Calculated properties

DFT-PBEsol predicts that spinel CdCr$_{2}$S$_{4}$ has a magnetic moment of 0.86 Bohr magnetons per atom. Experimentally, it has a saturation moment per atom of 0.8286 μB (single crystal, 4.5 K, SQUID magnetometry at 1 T).
DFT-HSE06 predicts that TiNiCl6 (P-31m) has a magnetic moment of 0.25 Bohr magnetons per atom.
PBEsol+U predicts that Ca1 F6 Mn1 (P312) has a magnetic moment of 0.38 Bohr magnetons per atom.
DFT (LDA) gives TlMnBr3 (Pm-3m) (on the lattice of TlMnCl3) a magnetic moment of 0.00 Bohr magnetons per atom.
rVV10 predicts that Cl4 Ge1 Mn1 (C2/m) has a magnetic moment of 0.83 Bohr magnetons per atom.
DFT-PBEsol predicts that Fe3 Mn1 Ni12 (P4/mmm) (uniaxial strain ε = -0.5% along [110]) has a magnetic moment of 1.20 Bohr magnetons per atom.
DFT-PBEsol predicts that Co8 Ti1 W3 (P3m1) (with the lattice vectors of TiNb$_{3}$Co$_{8}$) has a magnetic moment of 0.14 Bohr magnetons per atom.
DFT-HSE06 predicts that Cr2NiAg (P4/mmm) (on the lattice of Cr2NiCu) has a magnetic moment of 0.00 Bohr magnetons per atom.
DFT (LDA) gives Cr1 Mn1 Pd6 (P4/mmm) a magnetic moment of 0.80 Bohr magnetons per atom.
DFT-PBEsol gives Ca1 Ni1 O2 (Pmmn) (at 2 GPa) a magnetic moment of 0.48 Bohr magnetons per atom.
DFT-r2SCAN predicts that Fe1 Ni1 Ta1 Ti1 (F-43m) (remark: doubtful) has a magnetic moment of 0.05 Bohr magnetons per atom.
PBEsol+SOC gives TiMnCoGa (F-43m) (-1.6% biaxial strain in the (001) plane) a magnetic moment of 0.23 Bohr magnetons per atom.
DFT-r2SCAN gives TlIrCrO6 (P312) (remark: doubtful) a magnetic moment of 0.00 Bohr magnetons per atom.
DFT (LDA) gives Co1 Fe2 Ni1 (P-6m2) a magnetic moment of 1.43 Bohr magnetons per atom.
DFT-PBEsol gives Na1 O3 Ru1 (R-3c) (remark: not the ground state; doubtful) a magnetic moment of 0.15 Bohr magnetons per atom.
DFT-PBEsol gives Co1 Ge4 Pd1 Ru2 (Pm) a magnetic moment of 0.04 Bohr magnetons per atom.